Computed values

Task: estimate the DFT (LDA) result for SrPbZr2O6 in Pmm2, No. 25 (remark: doubtful: it includes the strain energy of another functional's geometry).
Answer: formation energy -3.30 eV/atom

Q: What does DFT-PBE give for ZrGeSi2O8 in C2, No. 5 (remark: doubtful: it includes the strain energy of another functional's geometry)?
A: The formation energy is -2.51 eV/atom.

Task: estimate the DFT-PBE result for TiAu2 in I4/mmm, No. 139 (remark: doubtful: it includes the strain energy of another functional's geometry).
Answer: formation energy -0.42 eV/atom

Task: estimate the RPBE result for cubic perovskite potassium niobate.
Answer: formation energy -2.36 eV/atom
Experiment gives KNbO3 (orthorhombic perovskite, Amm2) a formation enthalpy of -2.769 eV/atom (powder, 298 K, oxide melt solution calorimetry with thermochemical cycle).

Task: estimate the DFT-PBEsol result for ordered PbZr0.5Ti0.5O3 in P4/mmm, No. 123.
Answer: formation energy -2.41 eV/atom

Task: estimate the DFT-PBEsol result for HfTi2N3 in I4/mmm.
Answer: formation energy -1.94 eV/atom

Q: What does SevenNet-0 (machine-learned potential) give for LaLuGa2O6 in P4/mmm, No. 123?
A: The formation energy is -2.51 eV/atom.

Q: What does PBE+U give for EuGe6C8 in Imm2?
A: The formation energy is 0.67 eV/atom.

Q: What does DFT-PBEsol give for ordered RbSn0.5Ge0.5I3 in P4/mmm, No. 123?
A: The formation energy is -1.00 eV/atom.

Task: estimate the DFT-PBEsol result for CrFeB8 in P2/m, No. 10.
Answer: formation energy -0.29 eV/atom

Task: estimate the DFT-PBE result for MgWO4 in I41/amd.
Answer: formation energy -2.34 eV/atom
When MgWO4 (P2/c) is measured, the formation enthalpy is -345.2 kcal/mol (298 K).

Task: estimate the DFT-PBE result for PbSi2CGe2 in Cm, No. 8.
Answer: formation energy 0.33 eV/atom

Task: estimate the SevenNet-l3i5 (machine-learned potential) result for hexagonal nickel selenide in P6_3/mmc, No. 194.
Answer: formation energy -0.24 eV/atom
In experiments on NiSe (phase not stated), the formation enthalpy is -74.893 kJ/mol.

Task: estimate the DFT (LDA) result for ordered SnS1.5Se0.5 in P3m1, No. 156 (remark: doubtful: it includes the strain energy of another functional's geometry).
Answer: formation energy -0.45 eV/atom

Task: estimate the DFT-PBE result for Na4AuCuP2 in C2/m, No. 12.
Answer: formation energy -0.44 eV/atom

Q: What does SevenNet-0 (machine-learned potential) give for SnO in Cmc21 (remark: doubtful: it includes the strain energy of another functional's geometry)?
A: The formation energy is -1.20 eV/atom.
In experiments on SnO (P4/nmm), the formation enthalpy is -285.8 kJ/mol (298 K, Barin thermochemical tables).

Task: estimate the DFT-PBE result for ordered HgSe0.8Te0.2 in I-4m2, No. 119.
Answer: formation energy -0.20 eV/atom

Task: estimate the SevenNet-0 (machine-learned potential) result for fluorite-type Al2Cu in Fm-3m, No. 225.
Answer: formation energy -0.20 eV/atom
Experimentally, Al2Cu (I4/mcm) has a formation enthalpy of -9.75 kcal/mol (298 K).

Q: What does DFT-PBE give for MnFeCo6Si8 in R3 (remark: doubtful: it includes the strain energy of another functional's geometry)?
A: The formation energy is -0.53 eV/atom.

Task: estimate the DFT-PBEsol result for BaAlGaO3H2 in P-62c, No. 190.
Answer: formation energy -1.80 eV/atom

Task: estimate the DFT-PBEsol result for Fe3AlB in Pm-3m, No. 221.
Answer: formation energy -0.17 eV/atom

Q: What does DFT-PBEsol give for GaGe in P6_3mc, No. 186?
A: The formation energy is 0.18 eV/atom.

Task: estimate the DFT-PBEsol result for Ba2ZnTeO6 in Fm-3m, No. 225.
Answer: formation energy -2.08 eV/atom

Q: What does DFT-PBEsol give for ScYN2 in P3m1?
A: The formation energy is -1.79 eV/atom.